Computed values

Experiment gives NaSb (P21/c) a formation enthalpy of -66.2 kJ/mol (at 298 K).
Task: estimate the DFT (r2SCAN) result for NaSb (P2₁/c, No. 14).
Answer: energy of formation -0.45 eV per atom

In the lab, Ca(OH)2 (P-3m1) shows a bulk modulus of 39.6 GPa (trigonal portlandite (brucite group), single crystal, Brillouin spectroscopy).
Task: estimate the PBE+D3, Reuss's bound, as under hydrostatic pressure result for Ca(OH)2 (P-3m1).
Answer: bulk modulus 36 GPa